DFT results

| formula | space group | system | observed | method | remark | result |
|---|---|---|---|---|---|---|
| Au1 In1 S2 | P42/m | +0.5% biaxial strain in the (001) plane | - | r2SCAN | doubtful: it relaxed to a cell whose proportions differ from the given one's by over 8% | theoretical smallest direct gap 3.290 eV |
| Cd2Zn3S2Te3 | R3m | - | - | HSE06 | - | theoretical smallest direct gap 0.979 eV |
| Ca2 O6 Sc1 Ta1 | Fm-3m | on the lattice of Ca2ScBiO6 | - | GW (G0W0 from r2SCAN) | - | theoretical smallest direct gap 5.111 eV |
| MgZrTe2 | P63/mmc | - | - | PBEsol | - | theoretical smallest direct gap 0.365 eV |
| ZnSnCl6 | R-3 | +3% biaxial strain in the (0001) plane, other dimensions held | - | HSE06 | - | theoretical smallest direct gap 3.040 eV; energy relative to the unstrained cell 4.787 meV/atom; mean in-plane stress, positive in tension 1.267 GPa |
| Ca4 N4 Ti1 | P-1 | - | - | LAK | - | theoretical smallest direct gap 2.079 eV |
| tetradymite-type Sb2SeTe2 | - | +3.6% shear strain between [1-100] and [0001] | unstrained Sb2SeTe2 (R-3m): band gap 0.34 eV (296 K, optical transmission) | M05 | - | theoretical smallest direct gap 1.087 eV |
| Ca1 Cs1 I3 | Cmcm | - | - | PBEsol0 | - | theoretical smallest direct gap 5.295 eV |